First-principles data

| Formula | Space group | System | Functional | Remark | Result | measured |
|---|---|---|---|---|---|---|
| CsKTl2S4 | I422, #97 | - | DFT (r2SCAN) | - | volume per atom 29 A^3/atom | - |
| KAs2BrCl6 | Cmcm, #63 | - | r2SCAN+rVV10 | - | formation energy -1.1 eV atom⁻¹ | - |
| MoBe4C3 | P63/mmc | - | DFT (r2SCAN) | - | K0 251 GPa | - |
| Ca2Cr2O5 | Ima2, #46 | - | r2SCAN+U+rVV10 | - | formation energy -2.7 eV atom⁻¹ | - |
| IrAu3Zn4 | I4/mmm, #139 | - | DFT (r2SCAN) | - | total magnetic moment per atom 0.0 μ_B/atom | - |
| NiSnAs | Pmn2_1, #31 | - | DFT (r2SCAN) | - | formation energy -0.2 eV atom⁻¹ | - |
| Li2NiHfO4 | I-4m2, #119 | - | DFT (r2SCAN) | - | total magnetic moment per atom 0.0 μ_B/atom | - |
| KMoF4 | Cmcm, #63 | - | DFT (r2SCAN) | - | computed min. direct gap 2.48 eV | - |
| 3R β-CuSCN | R3m | - | r2SCANh | - | computed band gap 3.2 eV | band gap = 3.6 eV (beta, hexagonal (rhombohedral), powder, UV-visible absorption) |
| K5Na3O4 | I-42m, #121 | - | hybrid DFT (HSE06) | - | computed band gap 3.2 eV | - |
| Ti6ZnGe | Fm-3m, #225 | species: GaAs | DFT (r2SCAN) | - | energy given off on taking up solid GaAs 3.4 eV per formula unit of GaAs; gravimetric GaAs uptake in the first step 13.6 % | - |
| Rb2CdF4 | I4/mmm, #139 | - | DFT (r2SCAN) | - | formation energy -2.8 eV atom⁻¹ | - |
| cubic cesium zirconium iodide | - | - | r2SCAN+rVV10 | - | formation energy -1.5 eV atom⁻¹ | - |
| Ca2CoAlO5 | C2, #5 | - | DFT (r2SCAN) | the magnetic order is undecided | highest magnetic moment on any atom 2.80 Bohr magnetons; magnetic polarization J 0.22 T; ferromagnetic stabilization energy relative to the lowest competing magnetic order 0.0 meV per magnetic atom | - |
| Li13Cr5O18 | C2/c | - | r2SCAN+U+rVV10 | the magnetic order is undecided | highest magnetic moment on any atom 1.63 Bohr magnetons; magnetic polarization J 0.28 T | - |
| CrICl2 | C2/m, #12 | - | r2SCAN+U+rVV10 | - | formation energy -1.1 eV atom⁻¹ | CrICl2 (phase not stated): formation enthalpy = -100 kcal/mol (298 K) |
| AgAu3I4 | C2/m, #12 | - | HSE06+D3 | - | total magnetic moment per atom 0.0 μ_B/atom | - |
| Li2AuF5 | C2/c, #15 | - | DFT (r2SCAN) | - | formation energy -2.1 eV atom⁻¹ | - |
| TaCl4 (tantalum tetrachloride) | C2/m, #12 | - | r2SCAN+rVV10 | - | volume per atom 24 A^3/atom | volume = 24.57 Å³/atom (diffraction) |
| LiSr2FeN2 | P4_2/mnm, #136 | - | DFT (r2SCAN) | - | computed band gap 0.6 eV | - |
| RbAu2As | I41/amd | - | r2SCAN+rVV10 | - | formation energy -0.3 eV atom⁻¹ | - |
| EuBeSiO4 | Cc, #9 | - | DFT-PBE | - | formation energy -2.9 eV atom⁻¹ | - |
| Lu3IrAg2Al3 | P-62m, #189 | - | DFT (r2SCAN) | - | mass per unit volume 9.49 g/cm3; E_hull (compound itself excluded from the hull) 54 meV per atom; cohesive energy 4.69 eV atom⁻¹; DOS at the Fermi level 0.66 per eV per atom | - |
| Gd2Ni2Ga | Immm, #71 | - | DFT (r2SCAN) | - | volume per atom 19 A^3/atom | - |